| crystal | symmetry | system | functional | remark | result | experiment |
|---|---|---|---|---|---|---|
| monoclinic WMoGe2Si2 | C2/m | (110) surface, film 12.0 angstroms in thickness | r²SCAN | - | density of states within about 0.2 eV of the Fermi energy 0.428 states/eV per atom | - |
| orthorhombic CoNiGeSi | Pmm2 | (110) surface, film 4.4 angstroms in thickness | GGA-PBEsol | doubtful: the cells may differ in a second way, such as a distortion that only some of them made, so their differences needn't come from the stated change | surface energy 1.29 J/m² | - |
| TaMnGe4 | C2/m | - | GGA-PBE | - | density of states within about 0.2 eV of the Fermi energy 0.378 states/eV per atom; spin polarization ratio near the Fermi energy 5.92 %; max. atomic spin moment ms 1.242 μB | - |
| ZrSiO4 | P2 | - | r²SCAN+D3(BJ)-ATM | doubtful: it includes the strain energy of another functional's geometry | ΔHf -3.20 eV/atom | ZrSiO4 (I41/amd): formation enthalpy = -2035 kJ/mol (powder, 298 K, oxide melt solution calorimetry) |